Calculated properties

ytterbium palladium antimonide (YbPdSb) (F-43m)
functional: SevenNet-l3i5 (machine-learned potential)
Hill shear modulus: 22.34 GPa
Young's modulus E in the Hill approximation: 59.99 GPa
second-order elastic constant C11: 94.29 GPa
second-order elastic constant C12: 48.24 GPa
second-order elastic constant C44: 21.89 GPa
Poisson's ratio from the Hill-averaged bulk and shear moduli: 0.343

Cs₂AuCuTeSe (Cm), SL with (m, n) = (1, 1)
functional: DFT-PBEsol
direction-averaged hole mass mh (harmonic mean): 0.398 m_0
Hill shear modulus: 5.33 GPa
Young's modulus E in the Hill approximation: 14.21 GPa
max. Γ phonon freq. (computed cell): 296.3 cm⁻¹
Poisson's ratio from the Hill-averaged bulk and shear moduli: 0.334
longitudinal acoustic velocity (polycrystalline average): 2.037 km s⁻¹

niobium arsenide (NbAs₂) (C2/m)
functional: PBEsol+DMFT
calculated energy band gap: 0.00 eV
experimental value: band gap = 0 eV (a metal, no gap)

CaLaTeSe (P4mm), SL with (m, n) = (2, 2)
functional: DFT-PBEsol
cell volume per atom: 29.3 Å³ per atom

MgAl₂Se₂S₂ (C2), SL with (m, n) = (1, 1)
functional: PET-OMAD-S (machine-learned potential)
Hill shear modulus: 20.43 GPa
Young's modulus E in the Hill approximation: 51.94 GPa
max. Γ phonon freq. (computed cell): 426.6 cm⁻¹
Poisson's ratio from the Hill-averaged bulk and shear moduli: 0.271
longitudinal acoustic velocity (polycrystalline average): 4.607 km s⁻¹
shear sound speed (polycrystalline): 2.582 km s⁻¹

Ni2Pd2Si (Cmmm), 1 + 1 superlattice
functional: DFT-PBEsol
cell volume per atom: 13.1 Å³ per atom

NbIn intermetallic (R-3m)
functional: SevenNet-l3i5 (machine-learned potential)
cell volume per atom: 20.5 Å³ per atom

InSb₂Se, nanosheet
functional: r2SCAN+D3(BJ)
enthalpy of formation: -0.14 eV per atom

potassium rubidium europium oxide (KRbEu₂O₄) (P2/m), SL with (m, n) = (1, 1)
functional: DFT-HSE06
maximum local spin moment: 5.927 Bohr magnetons

MnFeIr₄Co₂ intermetallic (Pmmm), SL with (m, n) = (1, 1)
functional: DFT-HSE06
average DOS within approximately ±0.4 eV of the Fermi level: 0.622 states/eV per atom
spin polarization P close to the Fermi level: 18.42 %
maximum local spin moment: 3.553 Bohr magnetons

cobalt ruthenium aluminum germanide (Co₃Ru₃Al₅Ge) (Cmmm), SL with (m, n) = (2, 2)
functional: DFT-PBEsol
average bond length from Ru to its 8 closest atoms: 2.551 angstrom

Hf2TeSe (Pmc21)
functional: vdW-DF-cx
average DOS within approximately ±0.4 eV of the Fermi level: 0.351 states/eV per atom

Ag2AlGaS4 (P3m1), 1 + 1 superlattice
functional: DFT-PBEsol
remark: doubtful
⟨ε∞⟩: 9.375
direction-averaged n(0): 3.062

Nb₂NiRu intermetallic (P4/mmm), SL with (m, n) = (1, 1)
functional: SCAN
average DOS within approximately ±0.4 eV of the Fermi level: 0.873 states/eV per atom

cobalt nickel nitride (Co₄Ni₄N) (I4/mmm), SL with (m, n) = (1, 1)
functional: DFT-HSE06
remark: doubtful: it includes the strain energy of another functional's geometry
enthalpy of formation: 0.03 eV per atom

ZrMnGaC (P-6m2)
functional: MS1
average DOS within approximately ±0.4 eV of the Fermi level: 0.451 states/eV per atom
spin polarization P close to the Fermi level: -32.24 %
maximum local spin moment: 1.684 Bohr magnetons